First-principles data

Formula	Symmetry	System	Method	Remark	Result	experiment
W₃MoGeSi₇	I4mm, tetragonal	under biaxial strain of +3% in the (110) plane	PBE	-	density of states within about 0.4 eV of the Fermi level 0.202 states/eV per atom; energy relative to the unstrained cell 34.22 meV/atom; mean in-plane stress, positive in tension 12.56 GPa	-
TiMn5O8	C2/m	-	PBE+U	-	largest spin moment on one atom 4.500 μB	-
SrTi₂SnS₆	P4/mmm, tetragonal	at a pressure of 6 GPa	PBE	-	density of states within about 0.2 eV of the Fermi level 0.271 states/eV per atom	-
Au₃Ag	Pm-3m, cubic	keeping the Au₃Zn lattice	revPBE	doubtful	density of states within about 0.2 eV of the Fermi level 0.251 states/eV per atom; mean Fermi velocity 10.18 10⁵ m/s	-
Cu₃In₂GaSe₆	P-4m2, tetragonal	under biaxial strain of -1% in the (001) plane	revPBE+D3(BJ)	-	energy relative to the unstrained cell 1.211 meV/atom; mean in-plane stress, positive in tension -0.696 GPa	-
ZrVN₂	P4/mmm, tetragonal	-	PBE	not the ground state	density of states within about 0.2 eV of the Fermi level 0.728 states/eV per atom; mean Fermi velocity 3.550 10⁵ m/s; spin polarisation near the Fermi level 49.34 %; shear modulus (Hill average) 140.2 GPa; Young's modulus (Hill average) 350.0 GPa; elastic constant C11 418.4 GPa	-
KAg3Se2	C2/m	+3% biaxial strain in the (010) plane	B3LYP	-	theoretical band gap 1.06 eV	unstrained KAg3Se2 (C2/m): band gap 1.0 eV (powder, UV-vis spectroscopy)
Sc₂AlBiO₆	R3, rhombohedral	-	PBEsol	-	hole mass (harmonic mean over directions) 2.627 m_e	-
PHF₂	P2₁2₁2₁, orthorhombic	under biaxial strain of -1% in the (001) plane	rev-vdW-DF2	-	energy relative to the unstrained cell 0.230 meV/atom; mean in-plane stress, positive in tension -0.239 GPa	-
In₂Ga₂As₃Sb	R3m, rhombohedral	-0.75% strain applied along the [0001] axis	WC	-	energy relative to the unstrained cell 0.484 meV/atom; uniaxial stress, positive in tension -0.742 GPa	-
SnGeTe₄	-	two-dimensional (2D) nanosheet	revPBE	-	work function 4.94 eV	-
α-ZrSi	Pnma	-2.4% biaxial strain in the (001) plane, other dimensions held	PBEsol	-	mean distance to the nearest neighbour 2.538 Å; shortest distance from Si to its first shell of neighbours 2.412 Å; longest distance from Si to its first shell of neighbours 2.860 Å	-
TiCoAl₂	Fm-3m, cubic	-	r2SCAN	-	density of states within about 0.2 eV of the Fermi level 0.784 states/eV per atom; mean Fermi velocity 2.686 10⁵ m/s; spin polarisation near the Fermi level 53.95 %; largest spin moment on one atom 0.826 μB	-
CrFeCN	P3m1, trigonal	-	MACE-MPA-0 (machine-learned potential)	-	volume 9.2 Å³ per atom	-
BiPF10	P-1	-	SevenNet-l3i5 (machine-learned potential)	doubtful: it includes the strain energy of another functional's geometry	formation energy -2.15 eV per atom	-
InGaAl2N4	Pm	+1.5% biaxial strain in the (010) plane	PBEsol	-	electron effective mass 0.18 electron masses	-